Computed values

With r2SCAN, we obtain for La2Ti2O7 [P2_1, no. 4] a formation energy of -3.6 eV per atom. Calculations on rock-salt YbS with optB88-vdW yield a formation energy of -2.3 eV per atom. In experiments on it, the formation enthalpy is -2.12 eV/atom (298 K). Calculations on C14 NbFe2 with r2SCAN+rVV10 yield a formation energy of 0.0 eV per atom. Experimentally, it has a formation enthalpy of -40.8 kJ/mol (C14 Laves (MgZn2 type), drop solution calorimetry). Calculations on rock-salt EuTe [Fm-3m] with LDA yield a formation energy of -1.7 eV per atom. As measured, it has a formation enthalpy of -389.9 kJ/mol, or -2.021 eV/atom.